zinc tin nitride (space group R3m), at 3 GPa by DFT-PBE -> atomic volume 13.8 Å^3/atom
antifluorite rubidium telluride (space group Fm-3m) by DFT-PBE -> atomic volume 53.1 Å^3/atom
BaGeO3 (space group Amm2) by AM05 -> atomic volume 14.2 Å^3/atom
AgCu5Sn2 (space group Pm) by DFT-PBE -> atomic volume 15.5 Å^3/atom
MgAg2In (space group Fm-3m) by rVV10 -> atomic volume 19.6 Å^3/atom
ScGaTa2O8 (space group Imm2), at 5 GPa by DFT-PBE -> atomic volume 11.4 Å^3/atom
hexagonal gallium nitride by MACE-MPA-0 (machine-learned potential) -> atomic volume 11.7 Å^3/atom; vs measured: volume = 11.52 Å³/atom (diffraction)
Sn2S3Se (space group Ima2), +1% biaxial strain in the (001) plane by DFT-PBEsol -> atomic volume 24.3 Å^3/atom
Ni3Ag3GaBi (space group Pmm2), at 10 GPa by DFT-PBE -> atomic volume 15.0 Å^3/atom
FePtNi6 (space group Fm-3m), -1.5% uniaxial strain along [111] by MACE-MPA-0 (machine-learned potential) -> atomic volume 11.7 Å^3/atom
HgZnSSe (space group P3m1), -0.8% equibiaxial strain in (0001) by PET-MAD-S 1.6 (machine-learned potential) -> atomic volume 24.1 Å^3/atom
Fe5ZnO8 (space group F-43m), ε_[110] = +2.4%, uniaxial by PET-OMat-S (machine-learned potential) -> atomic volume 11.4 Å^3/atom